First-principles data

GGA-PBEsol gives CuAu-I ordered In0.5Ga0.5As an enthalpy of formation of -0.24 eV atom⁻¹.

DFT-LDA predicts that Pt [Fm-3m] has a V/N of 14.7 Å³ per atom. In experiments on it, the volume is 15.08 Å³/atom (diffraction).